## reaction Hf(CH3)2Cp2(g) + 1/2 Si2H6(g) → HfSi(s) + 2 CpH(g) + 1/2 C2H4(g) + 1/2 H2(g) + CH4(g)
RPBE//rev-vdW-DF2 results
remark: this method missed its lab check, putting depositions too far uphill
ΔE_elec of reaction: -0.09 eV
Gibbs free energy of reaction at 200 °C and 1 bar partial pressure of each gas: -1.62 eV
Gibbs free energy of reaction at 300 °C and 1 bar partial pressure of each gas: -1.94 eV
Gibbs free energy of reaction at 400 °C and 1 bar partial pressure of each gas: -2.25 eV

## amorphous In-Ga-Zn-O (In:Ga:Zn = 10:1:1), Ga atom (bonded to 4 O; 3.82 Å from the defect) at an O vacancy holding one H (charge +1; as H on metal; the missing O was bonded to 2 In and 1 Ga; nearest metals Ga at 2.0 Å, In at 2.3 Å, In at 2.7 Å, Zn at 3.7 Å and Ga at 3.8 Å)
LAK on r2SCAN geometries results
remark: such values missed their lab check; a learned potential made the glass
⁷¹Ga NMR quadrupolar coupling parameter C_Q: 15.2 MHz

## hydroxylated α-cristobalite SiO2(101) (single silanols, 4.9 OH/nm²), band of the torsion of OH bonded to Si (one mode per cell) at the reacting site after the step O-HfCl3* + iPrOH → O-HfCl2(OiPr)* + HCl (earlier: HfCl4 binds at O-H and loses Cl as HCl), 1.6 nm² surface cell
GGA-PBEsol results
remark: not checked against measurements; another conformer than in r2SCAN+rVV10; the product may have lower forms; rough, from few k-points
total in-plane IR intensity per cell (both components added): 69 km/mol

## amorphous In-Ga-Zn-O (In:Ga:Zn = 3:2:1), O atom (bonded to 3 In and 1 Zn; 3.25 Å from the defect) at an O vacancy (charge 0; the missing O was bonded to 1 In, 1 Ga and 1 Zn; nearest metals Zn at 1.6 Å, Ga at 1.6 Å, In at 2.2 Å, Ga at 3.2 Å and Ga at 3.7 Å)
HSE06 on r2SCAN geometries results
remark: such values missed their lab check; a learned potential made the glass; the sign means little, as η is near 1
¹⁷O quadrupole coupling constant (C_Q): -2.69 MHz

## amorphous In-Ga-Zn-O (In:Ga:Zn = 5:1:3), random atom, defectless
LAK ΔSCF on r2SCAN geometries results
remark: not checked against measurements; a learned potential made the glass
average O 1s BE shift for the 8 sites with 3 In and 1 Zn nearest neighbors (vs. the O mean in the defect-free film): -0.13 eV
O 1s XPS binding-energy shift from the element's average in the defect-free film (mean over the 3 sites with a bonding environment of 1 In, 1 Ga and 2 Zn): 0.25 eV
average O 1s BE shift for the 3 sites with 1 In and 3 Zn nearest neighbors (vs. the O mean in the defect-free film): -0.06 eV
Zn 2p ⟨ΔE_b⟩ over 12 sites (zero at the mean Zn binding energy of the film without defects): -0.06 eV
Zn 2p core-level binding energy shift relative to the Zn average in the defect-free film (minimum over 12 sites): -0.39 eV

## wurtzite GaN (space group P63mc), Li on Ga's site next to Si on Ga's site, charge 0, Cs symmetry, local vibrational mode: the 3rd highest of 11
r²SCAN results
remark: may lie within the host's longitudinal optical band
harmonic frequency: 764 cm^-1
harmonic LVM frequency ω with ³⁰Si instead of ²⁸Si as the defect Si atom: 759 cm^-1

## reconstruction of clean monoclinic HfO2(001) in which 2 Cl were then put in place of O at 2.8 per nm², recoil ejection of HfCl from the surface, E_recoil = 12.06 eV applied to HfCl as a whole along the outward surface normal, 3 Hf-O and 1 Hf-Cl surface bonds, Hf 2.27 Å below the topmost atom, 1.06 nm² cell, 0 K, single trajectory, desorbing fragment = kicked atoms and any ligands dragged along, minus those lost
r2SCAN molecular dynamics results
remark: may be off, as the trajectory didn't conserve energy well
height gained by the departing fragment at t = 238 fs: 3.50 Å

## wet-etch step in which aqueous F⁻ breaks the Si-O bond of SiH2(OSiH3)-OSiH3 (a cluster representing HSQ), extra explicit waters: 3, etchant: 1 M, mechanism: associative
ωB97M-V/C-PCM//B3LYP-D4 results
remark: this method missed its lab check; rough, as its top isn't a saddle
Gibbs free energy barrier at 25 °C (largest rise from the reactants or any preceding minimum): 67.5 kJ/mol
log10 of the Eyring rate constant per bond (s⁻¹) at 25 °C and 1 M etchant: 1.0

## ferroelectric orthorhombic ZrO2, Rh-for-Zr substitution
HSE results
d_NN(Rh–O) at q = -5: 2.03 Å
magnitude of the Rh displacement from its lattice site for defect charge -5: 1.30 Å

## phosphosilicate glass (PSG) with P:Si = 1:8 (Si32P4O74 model), reaction P-O + H2S → P-SH + H-O of one molecule with one P-O bond, one bond chosen as representative, 1.58 Å long, coordination 4 O at the attacked P and 2 P at the leaving O, angle at that O 132°
r2SCAN+rVV10 results
remark: this method missed its lab check on reaction energies; the glass is a bond-switching model
reaction free energy ΔG (T = 25 °C, p = 1 bar for each gas): 1.93 eV
reaction free energy ΔG (T = 400 °C, p = 1 bar for each gas): 2.59 eV
reaction free energy ΔG (T = 900 °C, p = 1 bar for each gas): 3.43 eV

## 4H-SiC(000-1), with one H on each top C atom, after adsorbing 12.2 H per nm², removal of one surface atom as SiH4(g), 0.98 nm² cell
rev-vdW-DF2//r2SCAN+rVV10 results
remark: not checked against measurements; a rebuilt layer, which a real surface needn't reach; an upper bound; on the hexagonally stacked one of this polytype's two terraces
removal energy of the most easily removed site found, with surface species providing any ligands: 3.86 eV

## monoclinic Ga2O3, complex formed by a Zn-for-Ga substitution and a Zr-for-Ga substitution, charge +1, spin 1/2, on the Ga site with 4 O at a mean 1.84 Å and the Ga site with 6 O at a mean 2.00 Å, about C1 symmetry, nucleus: Ga with 4 O at 1.81 to 1.90 Å, 1.9 Å from the atom with the most spin
DD-PBE0 on HSE06 geometries results
⁶⁹Ga nuclear quadrupole coupling eQV_zz/h: 30.2 MHz
local spin population from Voronoi analysis: -0.005 electrons

## Al2O3 on Al0.25Ga0.75N(0001), Al atom (bonded to 3 N at 1.87 to 1.88 Å and 1 S at 2.25 Å; bonded to the added S; 1.7 Å into the Al0.25Ga0.75N from the interface at the N face (000-1) of Al0.25Ga0.75N) at an N dangling bond (backed by three Al) with S in place of the N (charge 0; 0.7 Å into the Al0.25Ga0.75N from the interface at the N face (000-1) of Al0.25Ga0.75N) in a stack
r2SCAN ΔSCF on HSE06 geometries results
remark: atoms' shifts narrowly missed their lab check; one small model of the interface; the glass has partly ordered; the frozen core made Al's shifts 12% off in test molecules
Al 2p binding energy shift with respect to the same atom without the defect: -0.03 eV

## WSSe homobilayer with atomic sequence Se-W-S-S-W-Se from the bottom, on the sliding pathway from AbA BcB to AbA CaC, layers pressed together at 2 GPa, registry given from bottom to top, anions as capital letters
DFT-LDA results
remark: not checked against measurements
2D stiffness coefficient C11 of a single layer: 145.8 N/m
2D stiffness coefficient C12 of a single layer: 27.4 N/m

## formation of Al* and CH3CH(CH2)CH3* from Al(CH3CH(CH2)CH3)* over the Al-terminated (10-11) facet of Ni2Al3
optB88-vdW//rev-vdW-DF2 results
remark: this method puts whole depositions too far uphill
ΔE of reaction with adsorbates at infinite separation: -0.24 eV

## CaTiO3-based perovskite alloy with 6 Nd on the Ca sublattice and 6 Al on the Ti sublattice per 8 formula units, single SQS cell, no applied stress, space group Pm, pseudocubic a ≤ b ≤ c, one domain, 0 K, clamped lattice
GGA-PBEsol results
remark: the same calculation in r2SCAN+rVV10 missed its lab check; r2SCAN+rVV10 overestimates undoped CaTiO3's permittivity
mean static relative permittivity: 27.9
static dielectric tensor component ε_aa: 32.3
b-axis static k value: 26.0
c-axis static κ: 25.4

## 2-atom Co cluster on the bare RuAl(110) surface, lowest-energy isomer identified, without surface reaction
RPBE results
remark: the same calculation in r2SCAN+rVV10 missed its lab check
island binding energy per atom with respect to well-separated adatoms (> 0 if bound): 0.03 eV
reaction energy for cluster(N) → cluster(N−1) + isolated adatom, all adsorbed: 0.06 eV
per-atom energy with the bulk metal as zero: 0.88 eV
E_b = (E_slab + n E_atom − E_cluster/slab)/n: 3.47 eV

## a single In adatom on Si(100)-(2×1), with one Cl on each dimer atom
transition-state theory on r2SCAN+rVV10 results
remark: this method missed its lab check on barriers; may depend on the cell and k-mesh
surface-diffusion hop rate per path, second-lowest-barrier direction, 25 °C: 280000 s⁻¹
surface-diffusion hop rate per path, second-lowest-barrier direction, 100 °C: 5.6e+06 s⁻¹
surface-diffusion hop rate per path, second-lowest-barrier direction, 250 °C: 1.7e+08 s⁻¹
surface-diffusion hop rate per path, second-lowest-barrier direction, 400 °C: 1.2e+09 s⁻¹

## GaF3(01-12) at its fivefold site, ligand transfer F* + B(CH3)3 → CH3* + BF(CH3)2, which hands CH3 to a top Ga atom (originally bonded to 5 F), 2.01 nm² cell
r2SCAN+rVV10 results
remark: this method missed its lab check on barriers; a lower path may exist; a more strongly bound state lies off this path
maximum energy climb along the path through desorption, from any state to a later one: 1.16 eV

## polar orthorhombic (Pca21) HfO2 with Sr on 3.12% of the cation sites, compensating vacancies on 1.56% of the O sites and uncompensated vacancies on 3.12% of the O sites, stress-free, one quasi-random Hf31SrO61 cell
r²SCAN results
remark: not checked against measurements
calculated E_g (counting any defect levels): 1.83 eV

## low-density a-InGaZnO4 model with ρ = 5.24 g·cm⁻³, Ga atom (neighbours O at 1.82, 1.90, 1.91 and 2.31 Å; H at 1.64 Å; nearest metal In at 3.02 Å; 1.64 Å from the defect) at an O vacancy holding two H (charge 0; as two H on metals; the missing O was bonded to 1 In, 1 Ga and 1 Zn; nearest metals Ga at 1.7 Å, Zn at 2.0 Å, In at 2.6 Å, Zn at 3.0 Å and In at 3.6 Å)
r²SCAN results
remark: such values missed their lab check; a learned potential made the glass; includes a lasting rearrangement of the glass
⁷¹Ga NMR quadrupolar coupling parameter C_Q: -12.2 MHz
asymmetry η_Q of the quadrupole coupling tensor: 0.59

## single Ag adatom on monolayer h-BN under 1.5% of biaxial tension
rev-vdW-DF2 results
remark: the same calculation in r2SCAN+rVV10 missed its lab check on metal adatoms
adsorption energy referenced to the isolated gas-phase atom (negative if bound): -0.195 eV

## 2H-MoSe2, Cu-for-Mo substitution
r2SCAN+rVV10 results
Bader charge of the Cu atom in charge state +1: 0.47 e
Bader charge of the Cu atom in charge state 0: 0.48 e
Bader charge of the Cu atom in charge state -1: 0.48 e
Bader charge of the Cu atom in charge state -2: 0.48 e

## non-crystalline In-Zn oxide of metal composition In:Zn = 1:3, O atom (bonded to 4 Zn; 3.91 Å from the defect) at an O vacancy (charge 0; the missing O was bonded to 4 Zn; nearest metals Zn at 1.6 Å, Zn at 1.8 Å, Zn at 1.9 Å, Zn at 2.1 Å and Zn at 3.5 Å)
r²SCAN results
remark: such values missed their lab check; a learned potential made the glass
¹⁷O quadrupole coupling constant (C_Q): -1.88 MHz
asymmetry η_Q of the quadrupole coupling tensor: 0.28

## gas-phase protolysis Rh(CH2CHCH2)3 + CH3C(O)OH → Rh(CH2CHCH2)2(CH3C(O)O) + CH3CHCH2
r2SCAN-D4//ωB97X-D3(BJ) results
remark: the same calculation in ωB97M-V missed its lab check on transition metals' reaction enthalpies
298 K reaction enthalpy: -46.1 kJ/mol

## Mg (space group P63/mmc, No. 194), (0001) slab, 15.4 Å thick slab, relaxed (1×1) surface, cleaved between atomic layers 2.57 Å apart
r²SCAN results
work function φ: 3.82 eV
lab value: Mg (hcp, P63/mmc): work function = 3.84 eV ((0001) face)

## clean C54-TiSi2(001), Si atom (bonded to 2 Si and 2 Ti of the surface) of reacted SiCl2 (split into Si (on Si and Ti) and 2 × Cl (on Ti)), at a coverage of 0.64/nm²
RPBE ΔSCF on r2SCAN+rVV10 geometries results
remark: not checked against measurements; the thin slab distorts; the surface is metastable, as it has a lower form; other products may be lower
Si 2p3/2 BE shift from Si with 2 bonded Cl neighbors in SiCl2 vapor (WF of the adsorbate-free surface added): -7.07 eV

## AlOs (space group Pm-3m, No. 221), unsupported nanowire of diameter 0.96 nm with its axis along [111], made, 28 atoms per unit cell, composition Al14Os14
PBEsol on rescaled r2SCAN geometries results
remark: functionals differ widely on its moments
density of states at the Fermi level: 0.992 states/(eV atom)

## Hf_Mo with adjacent adsorbed H in monolayer 2H-MoTe2 without substrate
r2SCAN+rVV10+SOC results
remark: the same atoms are lower as another defect; such values missed their lab check
(0/-1) level relative to the valence band maximum: 0.37 eV
(0/-1) level's depth below the conduction band minimum: 0.67 eV
ε(0/-1) vs. vacuum: -4.58 eV

## clean Si0.75Ge0.25(001)-2×1, strained to the lattice of Si (−1.0%), reaction Ga (adatom) + Si (top layer) → Ga (top layer) + Si (adatom) (an adatom's exchange into the top layer), 2.36 nm² cell
rev-vdW-DF2//r2SCAN+rVV10 results
remark: not checked against measurements; a bare dimer is flat rather than buckled in some state; one random arrangement of the alloy
reaction energy, E(products) − E(reactants): 0.64 eV

## aqueous Si(SiH3)3–F + H3O⁺ acid hydrolysis reaction (Si–F cleavage, cluster model of Si following a halogen etch), adduct-free direct alternative to the lowest reaction path identified, at 1 M etchant with 4 more explicit waters
ωB97M-V/SMD//B3LYP-D4 results
remark: this method missed its lab check; probably too high, as the hydronium must stay beside the bond
Gibbs free energy barrier at 25 °C (largest rise from the reactants or any preceding minimum): 72.9 kJ/mol

## scission of Al(CH3)3Br* into Al(CH3)2Br* and CH3* on Al-terminated ZrAl3 (110) in the D0₂₃ (ZrAl3-type) structure
harmonic transition-state theory on rev-vdW-DF2 results
remark: this method missed its lab check on barriers; further bonds break past the saddle
log₁₀ of the forward rate constant k_f (s⁻¹) at 200 °C: 8.3
log₁₀ of the forward rate constant k_f (s⁻¹) at 300 °C: 9.0
log₁₀ of the forward rate constant k_f (s⁻¹) at 400 °C: 9.4
log10 of the site-normalized backward rate constant in s⁻¹ at unit coverages, 300 °C: 4.5